r2SCAN predicts that Ba8Hf6O19(O2) (space group #1) has a bulk modulus K of 130 GPa.

r2SCAN predicts that Zn5Te4Se (space group C2) has a bulk modulus K of 52 GPa.

r2SCAN gives tetragonal YC2 (space group I4/mmm) a bulk modulus K of 120 GPa.

r2SCAN gives Ba2GaTaO6 (space group #225) a bulk modulus K of 172 GPa.

r2SCAN+rVV10 predicts that FeRh2S4 (space group #227) has a bulk modulus K of 109 GPa.

r2SCAN predicts that NbRh5Se (space group #123) has a bulk modulus K of 214 GPa.

r2SCAN gives CaIrO3 (space group #14) a bulk modulus K of 172 GPa. When CaIrO3 (Cmcm) is measured, the bulk modulus is 180.2 GPa (powder, in situ x-ray diffraction under pressure).

r2SCAN predicts that BiVO4 (space group #11) has a bulk modulus K of 36 GPa. In experiments on BiVO4 (C2/c), the bulk modulus is 150 GPa.